First-principles data

At the HSE level, Au2MgMo (No. 123) (remark: doubtful) shows a D(E) averaged from about 0.2 eV below to about 0.2 eV above EF of 0.333 states/eV per atom.
According to r²SCAN, barium selenide (No. 160) (remark: without LO-TO splitting) has an ω_max(Γ) of 146 1/cm. Experimentally, BaSe (Fm-3m) has a highest zone-centre phonon of 100 cm⁻¹ (infrared reflection TO mode).
According to GGA-PBEsol, Sc3Cu2Sn3 (P-62m) has a single-crystal elastic constant C33 of 102.2 GPa, a single-crystal elastic constant C44 of 69.79 GPa, a Hill-averaged Poisson ratio of 0.243, a polycrystalline longitudinal elastic wave velocity vl of 4.619 km s⁻¹, an isotropic aggregate VS of 2.691 km s⁻¹ and a θD from elastic constants of 330.7 K.
At the GGA-PBEsol level, Nb5Ni (No. 65) (at 5 gigapascals) shows a wavenumber of the lowest-lying optical phonon at the Brillouin zone centre (negative if imaginary) of 107.5 1/cm.
According to HSE, Ag5Y (No. 123) has a heat of formation of -0.11 eV/atom.
At the LDA level, MoZn4Zr (No. 216) (+1% biaxial strain in (111), no Poisson relaxation) shows a D(E) averaged from about 0.2 eV below to about 0.2 eV above EF of 0.491 states/eV per atom, an E(ε) − E(0) of 3.529 meV/atom and an average in-plane stress (σxx + σyy)/2 (tensile > 0) of 3.668 GPa.
At the GGA-PBEsol level, CaLuRh2 (No. 65) shows a volume per atom of 18.6 Å³ per atom.
At the LDA level, NbW (No. 227) (remark: without LO-TO splitting) shows an ω_max(Γ) of 260 1/cm.
According to PBEsol+D3(BJ), Cd4Mg2S3Se3 (No. 156) (+2% biaxial strain in (0001), no Poisson relaxation) has a calculated energy gap of 0.96 eV.
At the LDA level, bismuth selenochloride (No. 156) shows a wavenumber of the lowest-lying optical phonon at the Brillouin zone centre (negative if imaginary) of 103.7 1/cm.
According to LAK, hafnium titanate (No. 113) has a calculated minimum vertical band gap of 2.981 eV.
At the GGA-PBEsol level, CsO4RbSc2 (No. 187) shows a single-crystal elastic constant C13 of 37.67 GPa, a single-crystal elastic constant C33 of 206.6 GPa, a single-crystal elastic constant C44 of 34.35 GPa, a Hill-averaged Poisson ratio of 0.266, a polycrystalline longitudinal elastic wave velocity vl of 5.927 km s⁻¹ and an isotropic aggregate VS of 3.348 km s⁻¹.
According to rVV10, BiSb3Te6 (No. 8) has a volume per atom of 35.4 Å³ per atom.
According to HSE, CuNb4Sc (No. 123) (remark: doubtful: it includes the strain energy of another functional's geometry) has a heat of formation of 0.16 eV/atom.
According to DD-r2SCANH, AlC2O6Rb (No. 148) has a calculated energy gap of 9.51 eV.
According to LDA, Ga2NiRh3 (No. 10) (in the Rh3PtGa2 lattice) has a magnetization M of 0.00 Bohr magnetons per atom.